Computed values

At the DFT-HSE06 level, KNaMg2Si4O10F2 (C2/m) shows a calculated smallest direct gap of 7.28 eV.
According to DFT-HSE06, La3Al5O12 (Ia-3d) has a calculated smallest direct gap of 5.24 eV, a ρ$_{calc}$ of 5.21 g/cm³ and a formation energy ΔE$_{cp}$ relative to the most competing phases of 55 meV atom⁻¹.
According to DFT-HSE06, Ba3SbBO3 (P63/mmc) has a calculated smallest direct gap of 2.44 eV.
When HfO2 (P21/c) is measured, the smallest direct gap is 5.61 eV (monoclinic, powder, 300 K, diffuse reflectance) and the band gap is 5.7 eV (monoclinic). According to DFT-HSE06, monoclinic HfO2 (P21/c) has a calculated smallest direct gap of 5.77 eV and a calculated band gap with SOC of 5.69 eV.